Simulation summary

With mBJ, we obtain for tetragonal SrPbZr2O6 (space group I-42m, no. 121) ((001) biaxial strain, ε∥ = +3%, ε⊥ = 0) (remark: doubtful) a CBM effective mass of 0.79 m_e.
With r²SCAN, we obtain for tetragonal ThPd2Si2 (space group I4/mmm, no. 139) (remark: without LO-TO splitting) a highest Γ-point phonon frequency of 411 cm^-1.
With PBE+D3(BJ), we obtain for hexagonal V3WS4Se4 (space group P-6m2, no. 187) a V/N of 18.1 A^3/atom.
Calculations on monoclinic IrNiGeSi (space group Pm, no. 6) (under biaxial strain of -2.25% in the (001) plane) with LDA yield an average DOS within approximately ±0.2 eV of the Fermi level of 0.341 states/eV per atom.
Calculations on cubic Fe7Co (space group Im-3m, no. 229) with r²SCAN yield a total magnetic moment per atom of 2.47 μ_B/atom.
With PBE, we obtain for beta1-NiZn (under biaxial strain of -0.8% in the (001) plane) a V/N of 12.1 A^3/atom. Experiment gives unstrained NiZn (P4/mmm) a volume of 12.19 Å³/atom (diffraction).
Calculations on rhombohedral Sc3AlO6 (space group R3, no. 146) with SevenNet-0 (machine-learned potential) (remark: without LO-TO splitting) yield a highest Γ-point phonon frequency of 643 cm^-1.
Calculations on trigonal CrTiNbN3 (space group P3m1, no. 156) with PBEsol yield a total magnetic moment per atom of 0.37 μ_B/atom.
Calculations on B1 NaH (under biaxial strain of +1% in the (001) plane) with PBEsol yield a wavenumber of the lowest-lying optical phonon at the Brillouin zone centre (negative if imaginary) of 485.1 cm^-1, a mean electronic dielectric constant ε∞ of 3.258, a zero-frequency electronic refractive index (directional average) of 1.805 and a Δn (ne − no) of -0.009. In experiments on unstrained NaH (B1, Fm-3m), the refractive index is 1.47 (at 589 nm).
Calculations on trigonal YScO3 (space group P3m1, no. 156) with WC yield a CBM effective mass of 0.96 m_e.
With PBEsol, we obtain for orthorhombic MnNF (space group Pmn21, no. 31) an average DOS within approximately ±0.4 eV of the Fermi level of 0.539 states/eV per atom, a spin polarization P close to the Fermi level of -33.27 % and a largest single-site spin moment (m_max) of 2.917 μ_B.
Calculations on orthorhombic WMo3Se8 (space group Pmm2, no. 25) (in the WMo3S8 lattice) with HSE06@PBE yield a calculated band gap Eg of 1.02 eV.